DFT results

With r²SCAN, we obtain for BaIr$_{2}$Ga$_{2}$ (space group Fddd, no. 70) a volume of 21.6 Å³/atom.
Calculations on PtIrO4 (space group Cmmm) with r²SCAN yield a volume of 10.8 Å³/atom.
Calculations on Ta3GeN (space group Cmcm) with r2SCAN+rVV10 yield a volume of 14.2 Å³/atom.
Calculations on ordered ZnSe$_{0.25}$S$_{0.75}$ (space group I-42m, no. 121) with HSE06 yield a volume of 20.7 Å³/atom.
With r²SCAN, we obtain for Fe$_{4}$CoAl$_{5}$ (space group P4/mmm, no. 123) (spin polarization neglected) a volume of 11.4 Å³/atom.
Experiment gives PdGe (Pnma) a volume of 15.75 Å³/atom (diffraction). Calculations on PdGe (space group P4/nmm) with r²SCAN yield a volume of 15.7 Å³/atom.
With r²SCAN, we obtain for Pr7AlNb8O32 (space group C2) a volume of 13.3 Å³/atom.
With r²SCAN, we obtain for Ag$_{16}$Zn$_{8}$SnSi$_{7}$O$_{32}$ (space group P1, no. 1) a volume of 13.2 Å³/atom.